First-principles data

Formula, Symmetry, Case, Method, Cell volume per atom [Å³/atom], observed
C10H4Bi2S2, P21/c, +1% biaxial strain in the (001) plane, r²SCAN+D3(BJ), 14.4, -
TiNi2Ga, P4/mmm, +1.6% biaxial strain in the (001) plane, PET-OMat-S (machine-learned potential), 13.2, unstrained TiNi2Ga (Fm-3m): volume = 12.71 Å³/atom (diffraction)
hexagonal InAl₁₁O₁₇, "P6₃/mmc, #194", -1% biaxial strain in the (10-10) plane, DFT-PBEsol, 10.6, -
orthorhombic TaPt₆Ga, "Cmmm, #65", -, MACE-MPA-0 (machine-learned potential), 15.6, -
rhombohedral AgCu₂Sn₄, "R3̄m, #166", -, DFT-r2SCAN, 21.4, -
tetragonal Cu₅Li₄, "I4/mmm, #139", -, DFT-PBEsol, 12.2, -
trigonal CoAg₄Cu₃, "P3m1, #156", -1.5% biaxial strain in the (10-10) plane, DFT-r2SCAN, 14.4, -
trigonal Pb₅CdSeTe₅, "P3m1, #156", -, PET-OMAD-S (machine-learned potential), 31.4, -
cubic DyAuPd₄, "F4̄3m, #216", -, DFT-HSE06, 17.7, -
tetragonal MnAu₉Cu₂, "P4/mmm, #123", at 5 GPa, DFT-PBEsol, 15.7, -
Y3RuTl3Ge2, P-62m, -, DFT-HSE06, 22.7, -
monoclinic AsNO, "Cc, #9", -, DFT-PBEsol, 15.2, -